DFT results

NaCuZnSnSe4 (space group I-4) was studied in DFT (PBEsol), where its atomic volume equals 25 Å^3/atom.

NaAlAsH (space group P63mc) (at p = 9 GPa) was studied in HLE16, where its calculated bandgap equals 2.7 eV.

Within DFT (r2SCAN), Y2AlSi2 (space group Immm) ((001) plane strained biaxially by -1%) is found to have a lowest zone-center optical phonon frequency (negative if imaginary) of 149.1 1/cm.

Within DFT (r2SCAN), K2GaH5 (space group P4/mmm) is found to have a theoretical density of 2.078 g/cm³, a mean distance to the closest neighbouring atom of 2.004 Å, a unit cell dimension a of 5.783 Å, a unit-cell parameter c of 3.655 Å and an average of the 6 shortest interatomic distances from the Ga site of 1.768 Å.

YW2Si2C (space group P4/mmm) was studied in DFT (PBEsol), where its heat of formation equals -0.4 eV per atom.

LaYPtPd (space group F-43m) was studied in PET-OMat-S (machine-learned potential), where its lowest zone-center optical phonon frequency (negative if imaginary) equals 32.17 1/cm.

Within SOGGA, Ba2LaAsO6 (space group Fm-3m) is found to have a compression modulus of 142 GPa.

BiNbO4 (space group P2/c) was studied in evGW0@r²SCAN, where its calculated direct band gap equals 3.472 eV. In the lab, BiNbO4 (P-1) shows a band gap of 3.36 eV (powder, diffuse reflectance).

Within DFT (r2SCAN), Ir2Ni (space group Immm) is found to have an atomic volume of 13 Å^3/atom.

CaLiScIn (space group F-43m) (on the lattice of CaMgScIn) was studied in hybrid DFT (HSE06), where its calculated bandgap equals 0.0 eV.

Rb3VSe4 (space group I-43m) was studied in PET-OMat-S (machine-learned potential) (remark: doubtful: the cell is unstable against strain in DFT), where its C11 equals 31.56 GPa, its C12 equals 4.22 GPa and its C44 equals -2.41 GPa.

TeSe3O (space group P1) (-1% biaxial strain in the (010) plane) was studied in DFT (r2SCAN), where its lowest zone-center optical phonon frequency (negative if imaginary) equals 35.83 1/cm.

LaIn2Al2 (space group I4/mmm) was studied in hybrid DFT (HSE06), where its calculated bandgap equals 0.0 eV.

V6CoSe2 (space group P-62m) was studied in hybrid DFT (HSE06), where its calculated bandgap equals 0.0 eV.

Na3GaI4 (space group I4/mmm) was studied in DFT (LDA), where its C33 equals 49.69 GPa, its C44 equals 6.33 GPa, its Poisson's ratio (Hill) equals 0.291, its longitudinal wave velocity of the polycrystalline aggregate equals 2.887 km/s, its speed of sound (shear waves, polycrystal) equals 1.568 km/s and its Debye temperature from elastic constants equals 165.8 K.

Within DFT (r2SCAN), Ti3Pt3SnSi2 (space group Imm2) (remark: without LO-TO splitting) is found to have a highest Γ-point phonon frequency of 350 1/cm.

Within GFN1-xTB (tight binding), dhcp Pd (space group P63/mmc) is found to have an atomic volume of 16 Å^3/atom. Measurements on Pd (Fm-3m) find a volume of 14.71 Å³/atom (diffraction).

Within mBEEF, NaLi2AgI4 (space group I-42m) is found to have an atomic volume of 36 Å^3/atom.

Within DFT (r2SCAN), PrAuPb (space group P63mc) (remark: doubtful: the cell isn't fully relaxed) is found to have an atomic volume of 27 Å^3/atom.

Na2SrGeBr6 (space group R3) (at the lattice parameters of Na2SrSnBr6) was studied in MVS, where its calculated direct band gap equals 4.201 eV.

Within MN15, chalcopyrite MgSiP2 (at p = 1 GPa) is found to have a calculated direct band gap of 3.142 eV. Measurements on MgSiP2 (chalcopyrite, I-42d) at ambient pressure find a band gap of 2.03 eV (298 K, pseudodirect, E perpendicular to c, photoconductivity).

Within DSH, CaBi2O6 (space group P-31m) (+0.5% biaxial strain in the (0001) plane) is found to have a calculated direct band gap of 4.164 eV.

MgZnO2 (space group P-6m2) (at p = 2 GPa) was studied in rigid-ion Morse (force field), where its atomic volume equals 11 Å^3/atom.

Within DFT (r2SCAN), La3YBi4 (space group Cmmm) (applied [100]–[001] shear of +2.25%) is found to have a calculated bandgap of 0.0 eV.

Within SevenNet-0 (machine-learned potential), Ta2CrCo3 (space group R-3m) is found to have an arithmetic mean of the Voigt and Reuss shear moduli of 53.40 GPa, an isotropic Young's modulus in the Voigt–Reuss–Hill (VRH) scheme of 147.7 GPa, a C11 of 290.3 GPa, a C12 of 165.7 GPa, a C13 of 162.6 GPa and a C33 of 324.6 GPa.

4H-Ag ((0001) plane strained biaxially by -2%) was studied in PET-OMAD-S (machine-learned potential), where its strain energy equals 9.595 meV atom⁻¹ and its average in-plane normal stress (+ tensile, − compressive) equals -4.815 GPa.

CsAlSe2 (space group Ama2) (at the lattice parameters of CsAlTe2) was studied in hybrid DFT (HSE06), where its calculated direct band gap equals 3.120 eV.

Within DFT (PBEsol), Li4SrSb2 (space group R-3m) is found to have a static dielectric constant ε0 of 17.

Within DFT (PBEsol), Hf3Ru2Ga (space group P4/mmm) is found to have an atomic volume of 17 Å^3/atom.

Within HISS, TaPd (space group P4/nmm) (+1.6% [100] uniaxial strain, lateral dimensions fixed) is found to have a lowest zone-center optical phonon frequency (negative if imaginary) of 138.8 1/cm.

CoAuIn3 (space group P3m1) (at p = 6 GPa) was studied in DFT (PBEsol), where its atomic volume equals 18 Å^3/atom.

Sc3SnC (space group Pm-3m) was studied in TM, where its D(E) averaged from about 0.4 eV below to about 0.4 eV above EF equals 0.451 states/eV per atom.